Computed values

Q: What does SG4 give for Ge substituting for C in Si5C (P-3m1) (1 in 6)?
A: The mean density of states in a window of roughly ±0.4 eV centred on E$_{F}$ is 0.127 states/eV per atom.

Q: What does GGA-PBEsol give for Mg2GaAl2 (P2/m)?
A: The mean density of states in a window of roughly ±0.2 eV centred on E$_{F}$ is 0.393 states/eV per atom.

Task: estimate the r²SCAN result for a H$_{\mathrm{O}}$ center (6-fold site) in antiferrodistortive strontium titanate (substitution level 1/24).
Answer: energy of substitution 4.35 eV

Task: estimate the r2SCAN+D3(BJ)-ATM result for M-type yttrium tantalate.
Answer: computed widest band gap in the vicinity of the Fermi level 4.657 eV and computed gap between the highest occupied and lowest unoccupied levels 4.657 eV
Experimentally, it has a band gap of 5.0 eV (transmittance).

Task: estimate the HSE06+D3(BJ) result for a Be$_{\mathrm{Si}}$ center in orthorhombic silicon diselenide (Ibam) (substitution level 1/12) (remark: doubtful: it includes the strain energy of another functional's geometry).
Answer: energy of substitution 2.39 eV

Q: What does r²SCAN give for a thin (010)-oriented layer of La$_{5}$FeAg$_{2}$ intermetallic (thickness t ≈ 12 Å (ordered-cell indices), Ce substitution at the outermost La sites)?
A: The mean density of states in a window of roughly ±0.2 eV centred on E$_{F}$ is 1.349 states/eV per atom.

Q: What does HSE give for BaAg$_{3}$Sn intermetallic (I4mm) (remark: doubtful: it includes the strain energy of another functional's geometry)?
A: The formation energy per atom is -0.29 eV/atom.

Task: estimate the HSE result for an Ag$_{\mathrm{Pd}}$ center in palladium diselenide (Pbca) (substitution level 1/8).
Answer: computed gap between the highest occupied and lowest unoccupied levels 0.000 eV

Task: estimate the mBEEF result for wulfenite (lead molybdate) (I4$_{1}$/a).
Answer: computed E$_{gap}$ 3.17 eV

Q: What does r²SCAN give for a Zn$_{\mathrm{Li}}$ center in LiCa$_{2}$NTe (P4/mmm) (substitution level 1/6)?
A: The a is 4.911 Å, the cell length c is 4.220 Å, the mean dopant-site bond length (CN = 2) is 1.941 Å and the volumetric strain based on volume per atom is -0.230 %.

Task: estimate the r2SCAN+SOC result for Zn substituting for Al (site 3 of 4) in NbMoCoAl9 (P312) (1 in 27).
Answer: energy of substitution 0.74 eV

Q: What does HSE give for the (010) surface of Sc$_{4}$CN (C2/m) (slab thickness = 9.7 Å) (remark: doubtful: it includes the strain energy of another functional's geometry)?
A: The specific surface energy is 1.98 J/m^2.

Q: What does GGA-PBEsol give for PdNiIn2 (Fm-3m)?
A: The mean density of states in a window of roughly ±0.4 eV centred on E$_{F}$ is 0.440 states/eV per atom.

Q: What does MS-B86bl give for the (100) surface of iron monoboride (Cmcm) (slab thickness = 8.5 Å)?
A: The vacuum work function is 4.31 eV.
As measured, FeB (Pnma) has a work function of 3.6 eV.

Task: estimate the r²SCAN result for a thin (100)-oriented layer of HfMn$_{2}$P$_{2}$ (hafnium manganese phosphide) (thickness t ≈ 8 Å (ordered-cell indices), Fe substitution at the outermost Mn sites) (remark: doubtful).
Answer: mean density of states in a window of roughly ±0.2 eV centred on E$_{F}$ 0.659 states/eV per atom, spin polarisation near the Fermi level -5.66 % and largest local magnetic moment (spin contribution) 1.757 Bohr magnetons

Q: What does rVV10 give for a 2D sheet of Bi$_{2}$Sb$_{2}$STe$_{5}$ (P2/m) (2 ML)?
A: The E$_{vac}$ − E$_{VBM}$ is 5.19 eV.

Task: estimate the GGA-PBEsol result for the (110) surface of Sc$_{2}$RuZn$_{2}$ intermetallic (I4/mmm) (slab thickness = 4.5 Å).
Answer: vacuum work function 4.08 eV

Q: What does PET-OMAD-S (machine-learned potential) give for Ta$_{3}$VPt$_{12}$ intermetallic (Fmm2)?
A: The volume per atom is 15.1 Å³/atom.

Q: What does HSE give for an Au$_{\mathrm{Pt}}$ center in Pt$_{2}$In$_{3}$ intermetallic (P$\bar{3}$m1) (substitution level 1/18)?
A: The mean density of states in a window of roughly ±0.4 eV centred on E$_{F}$ is 0.185 states/eV per atom.

Q: What does GGA-PBEsol give for the (100) surface of Rb$_{2}$TlBr$_{3}$ (rubidium thallium bromide) (Immm) (slab thickness = 9.5 Å)?
A: The specific surface energy is 0.18 J/m^2.

Task: estimate the r²SCAN result for an In$_{\mathrm{Mg}}$ center in LiNbO3-type magnesium titanate (substitution level 1/8).
Answer: computed widest band gap in the vicinity of the Fermi level 3.764 eV and computed gap between the highest occupied and lowest unoccupied levels 0.000 eV
Experiment gives undoped MgTiO3 (geikielite, R-3) a band gap of 3.7 eV.

Task: estimate the r2SCAN+D3(BJ) result for a Cl$_{\mathrm{Te}}$ center in 1T-silicon ditelluride (substitution level 1/18).
Answer: a 3.789 Å, cell length c 6.675 Å, mean dopant-site bond length (CN = 3) 2.757 Å and volumetric strain based on volume per atom -0.416 %

Task: estimate the r²SCAN result for the (10-10) surface of Y2RuIn3 (P63/mmc) (5.0 Å film).
Answer: specific surface energy 1.06 J/m^2

Task: estimate the HSE result for a Mo$_{\mathrm{Ta}}$ center (site 2 of 7) in Ta$_{15}$Nb intermetallic (Cmmm) (substitution level 1/45).
Answer: mean density of states in a window of roughly ±0.4 eV centred on E$_{F}$ 1.057 states/eV per atom

Task: estimate the r²SCAN result for a thin (110)-oriented layer of TiNb intermetallic (approximately 14 Å thick, with Fe on the outermost Nb sites) (remark: doubtful).
Answer: vacuum work function 3.92 eV

Task: estimate the DD-PBE0+SOC result for a S$_{\mathrm{Se}}$ center in CsCuZnSe$_{2}$ (cesium copper zinc selenide) (Cmme) (6.25% S-doped).
Answer: computed widest band gap in the vicinity of the Fermi level 3.320 eV and computed gap between the highest occupied and lowest unoccupied levels 3.320 eV

Q: What does GGA-PBEsol give for the (010) surface of TiGeN$_{2}$O (Cc) (slab thickness = 9.0 Å)?
A: The E$_{vac}$ − E$_{VBM}$ is 5.23 eV.

Task: estimate the HSE12s result for Pd$_{4}$AgO$_{8}$ (palladium silver oxide) (C2/m).
Answer: mean density of states in a window of roughly ±0.4 eV centred on E$_{F}$ 0.464 states/eV per atom

Q: What does r²SCAN give for the (100) surface of MoGeSi (P4/nmm) (slab thickness = 13.6 Å)?
A: The mean density of states in a window of roughly ±0.2 eV centred on E$_{F}$ is 0.225 states/eV per atom.

Q: What does GGA-PBEsol give for LaPrMo$_{4}$Si$_{4}$C$_{2}$ (I4/mmm)?
A: The formation energy per atom is -0.53 eV/atom.

Q: What does GAM give for Au$_{2}$Ag$_{3}$ intermetallic (C2/m) (remark: doubtful: the k-mesh, or the interpolation on it, may be too coarse)?
A: The mean density of states in a window of roughly ±0.4 eV centred on E$_{F}$ is 0.258 states/eV per atom.

Task: estimate the r2SCAN+D3(BJ) result for a Sr$_{\mathrm{Lu}}$ center in M-fergusonite lutetium niobate (substitution level 1/4).
Answer: energy of substitution 4.66 eV